DFT results

Crystal & Space group & System & experimental value & Theory & Remark & Theoretical minimum vertical band gap [eV] \\
\hline
BST50 & #225 & - & BaSrTi2O6 (alloy, Pm-3m): smallest direct gap = 3.96 eV (film, optical transmittance) & PBE+U & - & 2.201 \\
WMo$_3$Se$_2$Te$_6$ & #44 & under +0.75% shear between [001] and [100] & - & PBE0 & doubtful: the k-points may have missed a band edge, or a crossing of bands & 1.697 \\
LaScB$_2$O$_6$ & #148 & under uniaxial strain of -1.5% in the [11-20] direction & - & PBE0 & - & 7.483 \\
HfZrSeS$_3$O$_2$ & - & 2D slab, in-plane ε$_{xx}$ = ε$_{yy}$ = -2% & - & HSEsol & - & 2.010 \\
LiScF4 & R-3m & - & - & GW (G0W0 from PBE) & - & 10.37 \\
GeSSe & - & 2D slab & - & optB88-vdW & doubtful: the gap is so narrow that the bands may be crossed or inverted & 0.625 \\
rhombohedral cesium germanium tribromide & #160 & - & - & GW (G0W0 from PBE) & - & 2.667 \\
NaBaZrBiO$_6$ & #216 & (001) in-plane biaxial strain of +1% & - & DFT-PBEsol & - & 1.288 \\